First-principles data

At the HISS level, W7Ir (space group C2/m) shows an electronic DOS in a window of about ±0.2 eV centered on the Fermi energy of 0.512 states/eV per atom. At the DFT (PBEsol) level, Cs2ZnSnCl6 (space group Fm-3m) shows a volume per atom of 28.3 Å³ per atom. At the DFT (PBEsol) level, HfPtPdCu (space group I-4m2) shows an electronic DOS in a window of about ±0.2 eV centered on the Fermi energy of 0.357 states/eV per atom and an average band velocity magnitude at E_F of 5.586 10⁵ m/s. At the PET-MAD-S 1.6 (machine-learned potential) level, ordered Ba0.5Sr0.25Ca0.25 (space group Pmmm) shows a formation energy per atom of 0.02 eV per atom. At the DFT (r2SCAN) level, zinc orthovanadate (space group P-1) shows a calculated bandgap of 2.78 eV. In experiments on Zn3V2O8 (Cmce), the band gap is 2.96 eV (powder, UV-vis absorption edge with integrating sphere). According to AM05+SOC, Zn2BiS (space group R-3m) has an electronic DOS in a window of about ±0.2 eV centered on the Fermi energy of 0.254 states/eV per atom. According to DFT (PBEsol), Tl2HSeBr (space group P21/m) (under biaxial strain of +1.2% in the (001) plane) has an energy relative to the unstrained structure of 0.492 meV atom⁻¹ and an average in-plane stress (σ_xx + σ_yy)/2 (tensile > 0) of 0.246 GPa. According to SevenNet-l3i5 (machine-learned potential), Ga4NP2Sb (space group R3m) has an elastic constant C44 of 19.53 GPa, a Poisson's ratio (Voigt–Reuss–Hill average) of 0.358, an isotropic aggregate V_P of 4.508 km s⁻¹, a v_t (polycrystal) of 2.117 km s⁻¹ and a Debye temperature Θ_D from the average sound velocity of 259.3 K. At the CAM-B3LYP level, V2MoO8 (space group Cmm2) (uniaxially strained by -1% along [001]) shows a calculated bandgap of 5.13 eV. According to N12, Ga2AlNP2 (space group Imm2) has a formation energy per atom of -0.38 eV per atom. At the DFT (PBEsol) level, BaCaCu (space group I4mm) shows an elastic constant C13 of 11.23 GPa, an elastic constant C33 of 36.14 GPa, an elastic constant C44 of 9.90 GPa, a directionally averaged bare plasma frequency of 3.567 eV, a ħω_p,ab of 3.611 eV and a Drude plasma energy ħω_p along the c axis of 3.480 eV. At the SCAN+rVV10 level, MnCr2Se4 (space group P-1) shows a maximum local spin moment of 4.193 μ_B. At the AM05 level, ordered Hf0.75Ti0.25S2 (space group C2/m) shows a volume per atom of 20.7 Å³ per atom. At the DD-r2SCANH level, TeSeO4 (space group Pmc21) shows a calculated bandgap of 5.58 eV. At the GW (G0W0 from PBEsol) level, Ag3AlGa2O6 (space group C2/m) (uniaxially strained by +1% along [001]) shows a calculated bandgap of 2.07 eV. According to DFT (PBEsol), YRu2AsSi (space group I4mm) (remark: without LO-TO splitting) has an ω_max(Γ) of 398 cm^-1.